Calculated properties

formula	space group	case	theory	remark	result	experiment
Pb4ZnSe2Te3	I4mm	-	hybrid DFT (HSE06)	-	theoretical E_gap 0.5 eV	-
lanthanum chromium nitride La3Cr2N6	I4/mmm	spin-polarized, FM	AM05	-	magnetic moment per atom 0.2 μ_B/atom	-
CuSbAs2	I-42d	-	WC	-	density of states within about 0.2 eV of the Fermi energy 0.153 states/eV per atom	-
tin silicide Sn9Si7	P3m1	(0001)-plane biaxial strain: +1.5%	DFT (r2SCAN)	-	lattice strain Δd/d_0 of the (0001) planes -0.644 %	-
LaNi4In	Cmmm	-	PET-OMat-S (machine-learned potential)	-	formation energy per atom -0.3 eV per atom	-
B20 chromium monosilicide	-	(111) biaxial strain, ε_∥ = +3%, ε_⊥ = 0	DFT (r2SCAN)	doubtful: the average over energy may be far from the value at the Fermi level itself, and can even change the other way	density of states within about 0.2 eV of the Fermi energy 1.049 states/eV per atom	-
TaV5Nb	P-1	at 20 GPa	DFT (r2SCAN)	-	first-shell V bond distance (max.) 3.171 angstrom; change in cell volume -8.679 %	-
rubidium potassium niobium oxide Rb2KNbO4	I-42m	-	hybrid DFT (HSE06)	-	theoretical E_g^dir 4.831 eV; m_h* (harmonic average over directions) 3.144 m_e	-
Ti2Nb2RuAl7 intermetallic	Imm2	-	vdW-DF	-	density of states within about 0.4 eV of the Fermi energy 0.582 states/eV per atom	-
HfPtS2Se2	Cm	-	hybrid DFT (HSE06)	-	theoretical E_gap 0.9 eV	-
Pb2Zn3S2Se3	Imm2	keeping the Cd2Zn3S2Se3 lattice	DFT (PBEsol)	-	theoretical E_gap 0.0 eV	-
Mn2GeSe4	I-42m	-1.6% uniaxial strain along [001]	DFT (LDA)	-	highest spin magnetic moment among all atomic sites 3.698 μ_B; MCA energy (positive for easy-axis anisotropy) -0.124 meV/atom; magnetocrystalline anisotropy energy per unit volume (positive values favor an easy axis) -0.827 MJ/m³; m_L (most magnetic element) 0.023 μ_B	-
beryllium silver tin selenide BeAg2SnSe4	I-4	-	MACE-MPA-0 (machine-learned potential)	-	incompressibility 48 GPa	-
InAgSe2	P-421m	-	DFT (PBEsol)	-	ρ 6.871 g cm⁻³; nearest-neighbor distance averaged over all atoms 2.676 angstrom; lattice parameter a 6.760 angstrom; c-axis length 4.026 angstrom; mean bond length between the In site and its 6 nearest neighbours 2.799 angstrom	InAgSe2 (chalcopyrite, I-42d): density = 5.82 g/cm³ (298 K)
CeIr3B	Pm-3m	-	DFT (r2SCAN)	doubtful: the average over energy may be far from the value at the Fermi level itself, and can even change the other way	density of states within about 0.2 eV of the Fermi energy 1.713 states/eV per atom	-
L21 VCo2Ga	-	-	DFT (r2SCAN)	-	second-order elastic constant C12 166.6 GPa; second-order elastic constant C44 149.9 GPa; highest spin magnetic moment among all atomic sites 1.112 μ_B; ν_VRH 0.281; longitudinal wave speed c_L in a polycrystal 6.473 km/s; aggregate shear-wave velocity V_S 3.572 km/s	-
Ca2HfTiO6	P4/mbm	-	MACE-MPA-0+D3(BJ) (machine-learned potential)	-	formation energy per atom -3.5 eV per atom	-
Hf4TiMo intermetallic	Amm2	2 GPa	r²SCAN+SOC	-	density of states within about 0.2 eV of the Fermi energy 1.050 states/eV per atom	-
Ag3Cu2NiBi2 intermetallic	R3m	-	DFT (r2SCAN)	-	ρ 10.70 g cm⁻³; nearest-neighbor distance averaged over all atoms 2.739 angstrom; lattice parameter a 4.633 angstrom; c-axis length 23.23 angstrom; mean radius of the first coordination shell around the bismuth site 3.013 angstrom	-
FeRh2Zn intermetallic	P4/mmm	-	r²SCAN+rVV10	-	density of states within about 0.2 eV of the Fermi energy 0.263 states/eV per atom; ⟨v_F⟩ 6.246 10⁵ m/s; DOS spin polarization near E_F 15.49 %; highest spin magnetic moment among all atomic sites 3.378 μ_B	-
CrRu3 intermetallic	Pmm2	-	MACE-MPA-0 (machine-learned potential)	-	formation energy per atom 0.0 eV per atom	-
Hf3Ti2C2N3	R3m	-	MACE-MPA-0 (machine-learned potential)	-	second-order elastic constant C44 172.3 GPa; ν_VRH 0.228; longitudinal wave speed c_L in a polycrystal 6.816 km/s; aggregate shear-wave velocity V_S 4.045 km/s; θ_D from elastic constants 597.3 K	Hf3Ti2C2N3 (alloy, Fm-3m): Poisson's ratio = 0.2 (sound velocity)
Hg3SSe2	P3m1	ε_[0001] = +2%, uniaxial	hybrid DFT (HSE06)	-	theoretical E_gap 0.0 eV	-
IrAu3 intermetallic	Pm-3m	-	DFT (r2SCAN)	-	incompressibility 196 GPa	-
mercurous iodide	P63mc	0.5 GPa	mTASK	doubtful	density of states within about 0.2 eV of the Fermi energy 0.344 states/eV per atom; ⟨v_F⟩ 3.398 10⁵ m/s	-
Co3Al2	P4/mmm	-	DFT (r2SCAN)	doubtful	magnetic moment per atom 0.5 μ_B/atom	-
cesium iron selenide Cs3FeSe4	I4/mmm	-	DFT (LDA)	not the ground state	magnetic moment per atom 0.5 μ_B/atom	-
boron selenide	P3121	-	DFT (PBEsol)	-	atomic volume 21 A^3/atom	-
Co2AgSn4 intermetallic	R-3m	-	PET-OMat-S (machine-learned potential)	-	Hill shear modulus 32.58 GPa; Hill-averaged Young's modulus 86.13 GPa; second-order elastic constant C11 122.4 GPa; second-order elastic constant C12 62.53 GPa; second-order elastic constant C13 54.22 GPa; second-order elastic constant C33 138.2 GPa	-
CuS2O7	P-1	9 GPa	PBEsol+DMFT	-	largest paramagnetic-state d-shell local moment at long times 0.936 μ_B; max. d-shell μ_inst 0.975 μ_B	-
zirconium aluminum germanide ZrAlGe	Cmcm	-	PET-OMat-S (machine-learned potential)	-	minimum optical phonon frequency ω_min at the Γ point (imaginary modes negative) 99.14 1/cm	-
RaMnSO6	P312	6 GPa	hybrid DFT (HSE06)	-	lattice parameter a 4.727 angstrom; c-axis length 5.794 angstrom; ρ 6.058 g cm⁻³; nearest-neighbor distance averaged over all atoms 1.784 angstrom; mean bond length between the S site and its 6 nearest neighbours 1.647 angstrom	-